Simulation summary

MACE-MPA-0 (machine-learned potential) gives a neutral v$_\text{Si}$ center (site 11 of 12) in GeSi$_3$ (Pm, no. 6) (32-atom cell, Ge-rich growth conditions) a defect formation enthalpy ΔH$_f$ of 2.78 eV.

HSEsol gives Sc$_3$Hf$_2$ZrN$_6$(0 1 0) (C2/m, no. 12) (thickness t = 4.8 Å) a calculated band gap E$_g$ of 0.00 eV.

PBEsol gives Sc$_4$Ru$_3$Pd (P4/mmm, no. 123) a density of states within about 0.4 eV of the Fermi energy of 0.590 states/eV per atom.

r2SCAN predicts that MgFe$_3$O$_4$ (Pm-3m, no. 221) has an atomic volume of 9.7 Å^3/atom.

As measured, undoped Sr2SnO4 (Cmce) has an optical gap of 4.6 eV (roughly, at an unstated temperature, by optical absorption). HSE06 predicts that Pd substituting for Sn in Sr2SnO4 (Cmce) (1 in 4) has a calculated width of the largest electronic gap close to E$_F$ of 3.421 eV and a calculated gap between the highest occupied and lowest unoccupied levels of 3.421 eV.

r2SCAN predicts that AlGeO$_3$(11-20) (P-31m, no. 162) (thickness t = 4.8 Å) has a calculated band gap E$_g$ of 2.51 eV.

WC gives SrCd$_2$(1 1 0) (Imma, no. 74) (thickness t = 8.5 Å) a density of states within about 0.2 eV of the Fermi energy of 0.706 states/eV per atom.

HSE06 gives a neutral v$_\text{Mg}$ center (site 1 of 2) in Mg$_2$IrCuO$_6$ (R3, no. 146) (40 atoms per supercell) a density of states within about 0.4 eV of the Fermi energy of 0.378 states/eV per atom.

rev-vdW-DF2 predicts that a Ru$_\text{Ti}$ center in rock salt TiC (1 out of 16) has a density of states within about 0.4 eV of the Fermi energy of 0.305 states/eV per atom.

SCAN predicts that ZrTiO$_4$(0 0 1) (P2$_1$, no. 4) (thickness t = 10.2 Å) (remark: doubtful: it includes the strain energy of another functional's geometry) has a surface energy per unit area of 2.68 J/m^2.

PBEsol gives Ni3Cu5 (Fmmm) a density of states within about 0.4 eV of the Fermi energy of 1.081 states/eV per atom.

HISS predicts that CoAuIn$_3$(11-20) (P3m1, no. 156) (thickness t = 9.0 Å) has a density of states within about 0.2 eV of the Fermi energy of 0.380 states/eV per atom.

HSE06 gives KHBr$_2$ (I4/mcm, no. 140) an E$_f$ of -1.13 eV/atom.

BEEF-vdW gives C1b MnAuSb a magnetization M of 1.56 μB per atom.

HISS gives the (001) surface of Y6Rh5Ga (Immm) (14.5 Å film) a work function φ of 3.39 eV.

PBEsol predicts that Mg$_3$WO$_6$(0 1 0) (P2$_1$/c, no. 14) (thickness t = 10.6 Å) has a VBM depth below vacuum of 5.86 eV.

HSE06 predicts that Li$_2$Ta$_3$N$_5$(1 1 0) (C2/m, no. 12) (thickness t = 7.7 Å) has an electron affinity χ of 2.70 eV.

MS-PBEl predicts that a Cu$_\text{Pt}$ center in La$_2$PtAuZn$_4$ (Amm2, no. 38) (1 out of 4) (remark: doubtful: it includes the strain energy of another functional's geometry) has a substitution energy E$_{sub}$ of 1.61 eV.

SOGGA11 gives a Sb$_\text{Sn}$ center in Sr$_2$SnF$_8$ (C2/m, no. 12) (1 out of 4) (remark: doubtful: it includes the strain energy of another functional's geometry) a substitution energy E$_{sub}$ of 2.07 eV.

PBEsol predicts that SrAuP(1 1 0) (P2$_1$3, no. 198) (thickness t = 9.3 Å) has a surface energy per unit area of 0.63 J/m^2.

MACE-MPA-0 (machine-learned potential) predicts that GaTaO$_4$ (C2/m, no. 12) has a bulk modulus of 156 GPa.

HSE06 predicts that a Fe$_\text{Pt}$ center in TaPt (Pmma, no. 51) (1 out of 16) has a density of states within about 0.4 eV of the Fermi energy of 0.580 states/eV per atom.

HISS gives Sc$_5$PtNi$_4$(1 1 0) (P4/mmm, no. 123) (thickness t = 8.9 Å) (remark: doubtful) a density of states within about 0.2 eV of the Fermi energy of 0.503 states/eV per atom.

HSE06 gives Hf$_2$AgCu(1 1 0) (P4mm, no. 99) (thickness t = 11.7 Å) a calculated band gap E$_g$ of 0.00 eV.

MACE-MPA-0 (machine-learned potential) predicts that TiTaNi$_2$Si$_4$ (Pmm2, no. 25) has an atomic volume of 13.5 Å^3/atom.

r²SCAN+D3(BJ) gives a sheet of NiPSe3 (R-3) (1 layer) (remark: not the ground state) a magnetization M of 0.40 μB per atom.

r²SCAN+SOC gives a neutral v$_\text{Ca}$ center (next to 2 Au and 14 Zn) in Ca$_3$Au$_2$Zn$_9$ (C2/m, no. 12) (28 atoms per supercell) a density of states within about 0.4 eV of the Fermi energy of 0.368 states/eV per atom.

HSE12s predicts that HfPtPd$_2$(1 0 0) (I4/mmm, no. 139) (thickness t = 9.9 Å) has a density of states within about 0.2 eV of the Fermi energy of 0.261 states/eV per atom.

HSE06 predicts that Ti2V2AlN3 (P63/mmc) has a density of states within about 0.4 eV of the Fermi energy of 0.381 states/eV per atom, a shear modulus (VRH average) of 154.7 GPa, a Hill-averaged Young's modulus of 382.6 GPa, a stiffness matrix element C11 of 479.6 GPa, a stiffness matrix element C12 of 136.2 GPa and a stiffness matrix element C13 of 127.7 GPa.

PBEsol predicts that WHfSiGe$_3$ (C2, no. 5) has an atomic volume of 15.7 Å^3/atom.

r2SCAN gives CaMg$_2$Rh(0 1 0) (Pnma, no. 62) (thickness t = 3.9 Å) a density of states within about 0.2 eV of the Fermi energy of 0.453 states/eV per atom.

HSE06 gives AcBr$_2$I (Cmcm, no. 63) an E$_f$ of -2.20 eV/atom.